DFT results

## orthorhombic Zn3MgO4 (#25), biaxial ε∥ = +1.5%, (001) plane
BLYP+D3 results
calculated band gap: 1.42 eV
measured: Mg0.25Zn0.75O (alloy, wurtzite, P63mc): band gap = 3.8 eV (film, 300 K, optical absorption)

## trigonal Al4Se3S (#156)
r2SCAN+rVV10 results
mean electron mass: 0.49 m_e

## cubic CsSb2Se6 (#227)
CHGNet 0.3.0 (machine-learned potential) results
volume: 34.0 Å³/atom

## rhombohedral PtGe4Se3Te2 (#160)
DFT-PBEsol results
density of states within about 0.2 eV of the Fermi level: 0.575 states/eV per atom